Simulation summary

Formula; Symmetry; Functional; Result; measured
TiIn; P4/mmm; r2SCAN meta-GGA; "D_calc 7.04 g/cc; energy relative to competing phases -24 meV/atom; crystal binding energy relative to isolated atoms 3.80 eV/atom; total DOS at the Fermi energy 0.72 per eV per atom"; -
Ca4NiCo3Si8O24; P1; r2SCAN meta-GGA; volume per atom 11.0 A^3/atom; -
Mn2Fe3Ga3; Pmmm; r2SCAN meta-GGA; "maximum atomic magnetic moment μ_max 3.15 Bohr magnetons; saturation magnetic polarisation J_s 1.52 T; abs((N_↑ − N_↓)/(N_↑ + N_↓)) at E_F 21 %; energy gain of the FM state over the most stable alternative spin configuration 29 meV per magnetic atom"; -
MgSc2S4; Fd-3m; HSE06 hybrid DFT; calculated E_gap 2.63 eV; band gap = 3.0 eV (powder, 300 K, optical)
Zr6ZnSn; Pm-3; r2SCAN meta-GGA; total magnetic moment per atom 0.00 Bohr magnetons per atom; -
MgCN2; R-3m; diffusion Monte Carlo on cohesion (with LDA's fixed nodes); DMC atomization energy per atom 5.43 eV/atom; -
TiAuAl; P63/mmc; r2SCAN meta-GGA; "shear elastic modulus 63 GPa; Young's modulus E 164 GPa"; -
C49 HfGe2; -; r2SCAN meta-GGA; "shear elastic modulus 74 GPa; Young's modulus E 185 GPa"; -